Calculated properties

DD-r²SCANH gives SnSiO4 (space group Cmmm) (at 10 GPa) a computed energy gap of 5.95 eV.
r²SCAN+rVV10 predicts that CrSe2 (chromium diselenide) (space group R-3m) has a density ρ of 5.577 g/cm^3, a mean nearest-neighbor separation of 2.486 Å, a unit-cell parameter a of 3.486 Å, a length of lattice vector c of 17.82 Å and an avg. NN distance at the Cr site (6 neighbors) of 2.486 Å.
PET-OMAD-S (machine-learned potential) predicts that Sr3AuN (space group Pm-3m) has a K0 of 43 GPa.
DFT (LDA) predicts that Al2ScYN4 (space group R3m) (-0.8% biaxial strain in the (10-10) plane) has a computed energy gap of 0.16 eV.
PET-OMat-S (machine-learned potential) gives SnHgPb2Se4 (space group R-3m) a ΔHf of -0.39 eV/atom.
DFT (LDA) predicts that beta-tellurium trioxide (-1% biaxial strain in the (0001) plane) has a V/N of 10.9 Å³/atom. In experiments on unstrained TeO3 (R-3c), the volume is 11.35 Å³/atom (diffraction).
DFT-HSE06 gives CuSr2Si (space group R3m) a V/N of 32.4 Å³/atom.
r²SCAN+SOC predicts that CuAg2W (space group I4/mmm) has a ΔHf of 0.87 eV/atom.